Computed values

Q: What does vdW-DF give for SrPdZn in #187 (remark: without LO-TO splitting)?
A: The highest-frequency Γ mode without LO–TO splitting is 155 cm-1.

Task: estimate the DFT-HSE06 result for RhAuCu4 in F-43m (remark: without LO-TO splitting).
Answer: highest-frequency Γ mode without LO–TO splitting 357 cm-1

Q: What does DFT-HSE06 give for ordered In0.75Al0.25Sb0.25P0.75 in #25 (using the In3AlAsP3 cell parameters) (remark: without LO-TO splitting)?
A: The highest-frequency Γ mode without LO–TO splitting is 433 cm-1.

Task: estimate the PET-MAD-S 1.6 (machine-learned potential) result for ordered LaZn0.5Cd0.5 in #25 (remark: without LO-TO splitting).
Answer: highest-frequency Γ mode without LO–TO splitting 126 cm-1

Q: What does DFT-r2SCAN give for Au2Ge2BiSb in #6 (uniaxially strained by +1% along [001]) (remark: without LO-TO splitting)?
A: The highest-frequency Γ mode without LO–TO splitting is 148 cm-1.

Q: What does DFT-PBEsol give for Ti2SiGe in Cmmm (remark: without LO-TO splitting)?
A: The highest-frequency Γ mode without LO–TO splitting is 364 cm-1.

Q: What does DFT-HSE06 give for Li2Sn2BrCl5 in P1 (remark: without LO-TO splitting)?
A: The highest-frequency Γ mode without LO–TO splitting is 286 cm-1.

Q: What does DFT-PBEsol give for ScZr2Al in P4/mmm (remark: without LO-TO splitting)?
A: The highest-frequency Γ mode without LO–TO splitting is 246 cm-1.

Task: estimate the EAM (force field) result for CoNi3Pt2 in P3m1 (remark: without LO-TO splitting).
Answer: highest-frequency Γ mode without LO–TO splitting 300 cm-1

Q: What does PET-OMat-S (machine-learned potential) give for Ta3CrRu4 in #229 (remark: without LO-TO splitting)?
A: The highest-frequency Γ mode without LO–TO splitting is 228 cm-1.

Task: estimate the PET-OMAD-S (machine-learned potential) result for TiZrC in #156 (remark: without LO-TO splitting).
Answer: highest-frequency Γ mode without LO–TO splitting 608 cm-1

Task: estimate the HSE06+D3(BJ) result for Bi2S2Se in #166 (ε = +1.6% along [1-100], all other strain components zero) (remark: without LO-TO splitting).
Answer: highest-frequency Γ mode without LO–TO splitting 268 cm-1

Task: estimate the PET-OMAD-S (machine-learned potential) result for Ca2Ge2PAs3 in C2 (remark: without LO-TO splitting).
Answer: highest-frequency Γ mode without LO–TO splitting 381 cm-1

Q: What does DFT-r2SCAN give for tetragonal BaMoO4 (ε = +2.4% along [100], all other strain components zero) (remark: without LO-TO splitting)?
A: The highest-frequency Γ mode without LO–TO splitting is 901 cm-1.
Experimentally, unstrained BaMoO4 (I41/a) has a highest zone-centre phonon of 892 cm⁻¹ (spontaneous Raman).

Task: estimate the PET-OMat-S (machine-learned potential) result for CoSnCl5F in P1 (at 0.5 GPa) (remark: without LO-TO splitting).
Answer: highest-frequency Γ mode without LO–TO splitting 378 cm-1

Task: estimate the DFT-HSE06 result for MnPd5 in #189 (remark: not the ground state; without LO-TO splitting).
Answer: highest-frequency Γ mode without LO–TO splitting 208 cm-1

Task: estimate the DFT-PBEsol result for Rb2NaRhI4Br2 in #12 (at 1 GPa) (remark: without LO-TO splitting).
Answer: highest-frequency Γ mode without LO–TO splitting 252 cm-1

Task: estimate the DFT-r2SCAN result for ordered In0.5Al1.5NAs in #8 (using the GaAl3N2As2 cell parameters) (remark: without LO-TO splitting).
Answer: highest-frequency Γ mode without LO–TO splitting 587 cm-1

Q: What does MACE-MPA-0 (machine-learned potential) give for A15 V3Au in #223 ((001) in-plane biaxial strain of +2.4%) (remark: without LO-TO splitting)?
A: The highest-frequency Γ mode without LO–TO splitting is 203 cm-1.

Task: estimate the DFT-r2SCAN result for NbTiMo4 in #65 (remark: without LO-TO splitting).
Answer: highest-frequency Γ mode without LO–TO splitting 266 cm-1

Q: What does DFT-r2SCAN give for InB3Sb2As2 in Amm2 (-1.5% biaxial strain in the (001) plane) (remark: without LO-TO splitting)?
A: The highest-frequency Γ mode without LO–TO splitting is 620 cm-1.

Q: What does DFT (LDA) give for ordered Ga0.75Al0.25Sb in #38 (uniaxially strained by -1.2% along [001]) (remark: without LO-TO splitting)?
A: The highest-frequency Γ mode without LO–TO splitting is 329 cm-1.

Q: What does DFT-r2SCAN give for delafossite AgAlO2 in #166 (remark: without LO-TO splitting)?
A: The highest-frequency Γ mode without LO–TO splitting is 713 cm-1.
Measurements on it find a highest zone-centre phonon of 711 cm⁻¹ (3-layer polytype, powder, Raman).

Q: What does DFT-HSE06 give for Hf2PdAg in #225 (remark: without LO-TO splitting)?
A: The highest-frequency Γ mode without LO–TO splitting is 126 cm-1.